Calculated properties

MACE-MPA-0 (machine-learned potential) predicts that CsCl-type CoSi (space group Pm-3m) has an E_form of -0.44 eV per atom. In experiments on CoSi (FeSi type, P213), the formation enthalpy is -24 kcal/mol, or -0.52 eV/atom.
GGA-PBEsol predicts that Y3RuAl3Si2 (space group P-62m) has an atomic volume of 18.9 Å^3/atom.
r2SCAN+D3(BJ) gives Pt₆CuSb (space group Fm3̄m) a D(E) averaged from about 0.2 eV below to about 0.2 eV above E_F of 0.678 states/eV per atom.
LDA predicts that VAu (space group P4/nmm) has a total magnetic moment per atom of 0.12 μB per atom.
LDA predicts that Ag₂CuRu (space group P4mm) has an atomic volume of 14.1 Å^3/atom.
GGA-PBEsol gives Ba₂La₄SO₇ (space group R3m) (biaxially strained by +1.5% in the (0001) plane) (remark: without LO-TO splitting) a highest phonon wavenumber at q = 0 (without LO–TO splitting) of 445 cm⁻¹.
SCAN+rVV10 predicts that TeSe₃O₈ (space group Ama2) (-2% uniaxial strain parallel to [010]) has an atomic volume of 14.6 Å^3/atom.
GGA-PBEsol gives AlVO₄ (space group F4̄3m) an E_form of -2.68 eV per atom.
HSE06 gives spinel ZnGa₂O₄ a lowest optical phonon frequency at Γ (imaginary shown as negative) of 135.4 cm⁻¹.
LDA gives AlAs (space group P42/mnm) an E_form of -0.39 eV per atom. In the lab, AlAs (F-43m) shows a formation enthalpy of -27.8 kcal/mol (298 K).
HSE06 gives Ba₂TlTaO₆ (space group Fm3̄m) (+0.8% uniaxial strain parallel to [001]) a lowest optical phonon frequency at Γ (imaginary shown as negative) of -93.08 cm⁻¹.
PET-OMat-S (machine-learned potential) gives La₃Y₃InGa₂Ge₃ (space group C2) (biaxially strained by -3% in the (001) plane) a lowest optical phonon frequency at Γ (imaginary shown as negative) of 62.79 cm⁻¹.
GGA-PBEsol predicts that InAlBi₂ (space group I4̄2d) has an atomic volume of 34.8 Å^3/atom.
GGA-PBEsol gives D022 VNi₃ (-0.8% uniaxial strain parallel to [001]) a D(E) averaged from about 0.2 eV below to about 0.2 eV above E_F of 0.652 states/eV per atom, a ⟨v_F⟩ of 2.744 10⁵ m/s, a strain energy per atom of 0.461 meV/atom and a uniaxial stress (+ tensile, − compressive) of -1.813 GPa.
HSE06 gives LaNbO4 (space group I41/a) (+1.6% biaxial strain in the (001) plane, other dimensions held) a computed band gap of 5.85 eV. In the lab, unstrained LaNbO4 (monoclinic fergusonite, C2/c) shows a band gap of 4.35 eV (powder, UV-vis diffuse reflectance).
GGA-PBEsol gives V₃Al₄ (space group Immm) a lowest optical phonon frequency at Γ (imaginary shown as negative) of -122.6 cm⁻¹.